SiP in C2/m; r2SCAN+rVV10 (remark: without LO-TO splitting); highest Γ-point phonon frequency: 553 cm-1; vs measured: SiP (Cmc21): highest zone-centre phonon = 554 cm⁻¹ (polarised Raman)
Al7P2As3Sb2 in R3m, +1.5% biaxial strain in the (10-10) plane; r2SCAN (remark: without LO-TO splitting); highest Γ-point phonon frequency: 437 cm-1
BaCaS2 in P63/mmc; MACE-MPA-0+D3(BJ) (machine-learned potential) (remark: without LO-TO splitting); highest Γ-point phonon frequency: 289 cm-1
LaScGa2 intermetallic in Fm-3m; PBEsol (remark: without LO-TO splitting); highest Γ-point phonon frequency: 170 cm-1
LuInSb2O8 in Cm; r2SCAN (remark: without LO-TO splitting); highest Γ-point phonon frequency: 869 cm-1
mercury lead iodide (HgPb2I4) in C2/m; r2SCAN (remark: without LO-TO splitting); highest Γ-point phonon frequency: 114 cm-1
Si2CGe in Fmm2, -2.4% uniaxial strain along [001], other dimensions held; GFN1-xTB (tight binding) (remark: without LO-TO splitting); highest Γ-point phonon frequency: 621 cm-1
beryllium mercury zinc selenide (BeHg2Zn2Se5) in I-4m2, +2.4% uniaxial strain along [100]; r2SCAN (remark: without LO-TO splitting); highest Γ-point phonon frequency: 463 cm-1
YAgSe2 in C2/m, +1% biaxial strain in the (010) plane, other dimensions held; PBEsol (remark: without LO-TO splitting); highest Γ-point phonon frequency: 197 cm-1
lanthanum gallium nickel oxide (La2GaNiO6) in R-3; r2SCAN (remark: without LO-TO splitting); highest Γ-point phonon frequency: 686 cm-1
TiGe2O6 in P-31m; PBEsol (remark: without LO-TO splitting); highest Γ-point phonon frequency: 743 cm-1
PbN3Cl in P21/m, +1.6% uniaxial strain along [001]; PBEsol (remark: without LO-TO splitting); highest Γ-point phonon frequency: 2084 cm-1
tetragonal WCaO4, +0.75% biaxial strain in the (001) plane; r2SCAN (remark: without LO-TO splitting); highest Γ-point phonon frequency: 922 cm-1; vs measured: unstrained WCaO4 (scheelite, I41/a): highest zone-centre phonon = 912 cm⁻¹ (quoted from earlier observation)
Ni2CuSn in I4/mmm, -2% biaxial strain in the (001) plane; HSE06 (remark: doubtful: it relaxed to a cell whose proportions differ from the given one's by over 8%; without LO-TO splitting); highest Γ-point phonon frequency: 237 cm-1
cesium lithium osmium oxide (CsLiOsO4) in I-4; MACE-MPA-0 (machine-learned potential) (remark: without LO-TO splitting); highest Γ-point phonon frequency: 868 cm-1
Mn3Rh intermetallic in Pm-3m, +2.25% biaxial strain in the (001) plane, other dimensions held; HSE06 (remark: doubtful: the cells may be in different spin or electronic states, so their differences needn't come from the stated change; without LO-TO splitting); highest Γ-point phonon frequency: 379 cm-1
Pb2IrRhN2 in Pmmm; vdW-DF (remark: without LO-TO splitting); highest Γ-point phonon frequency: 790 cm-1
hafnium tin oxide (HfSnO4) in Pmmm; r2SCAN (remark: without LO-TO splitting); highest Γ-point phonon frequency: 801 cm-1
ZrWS4 in P2/m; rVV10 (remark: without LO-TO splitting); highest Γ-point phonon frequency: 349 cm-1
Zn2SbBr in I-42d; PBEsol (remark: without LO-TO splitting); highest Γ-point phonon frequency: 241 cm-1
GeC in P42/mnm; PBEsol (remark: without LO-TO splitting); highest Γ-point phonon frequency: 810 cm-1
titanium silver antimonide (Ti6AgSb2) in P-62m; PBEsol (remark: without LO-TO splitting); highest Γ-point phonon frequency: 282 cm-1
Al2In2N3As in Pm, -3% biaxial strain in the (001) plane; PET-MAD-S 1.6 (machine-learned potential) (remark: without LO-TO splitting); highest Γ-point phonon frequency: 691 cm-1
lutetium aluminum tungsten oxide (LuAlWO6) in P312, on the lattice of LaAlWO6; r2SCAN (remark: without LO-TO splitting); highest Γ-point phonon frequency: 768 cm-1
vanadium telluride (VTe2) in P63mc; rVV10 (remark: without LO-TO splitting); highest Γ-point phonon frequency: 254 cm-1
strontium gold copper silicide (SrAuCuSi2) in I-4m2, -1.6% uniaxial strain along [001]; PBEsol (remark: without LO-TO splitting); highest Γ-point phonon frequency: 389 cm-1
cesium potassium chloride (CsK2Cl3) in P-3m1, on the lattice of CsK2Br3; N12 (remark: without LO-TO splitting); highest Γ-point phonon frequency: 145 cm-1
Cu2SiS3 in Imm2; r2SCAN (remark: without LO-TO splitting); highest Γ-point phonon frequency: 557 cm-1
TiPd2Zn intermetallic in I4/mmm; PBEsol (remark: without LO-TO splitting); highest Γ-point phonon frequency: 245 cm-1
AgCuSrSiSSe3 in P1; MACE-MPA-0 (machine-learned potential) (remark: without LO-TO splitting); highest Γ-point phonon frequency: 439 cm-1
GdIr2Ga2 intermetallic in I4/mmm, +2% uniaxial strain along [001], other dimensions held; PBEsol (remark: without LO-TO splitting); highest Γ-point phonon frequency: 251 cm-1
strontium aluminum fluoride (SrAlF6) in Fm-3m; HSE06 (remark: without LO-TO splitting); highest Γ-point phonon frequency: 580 cm-1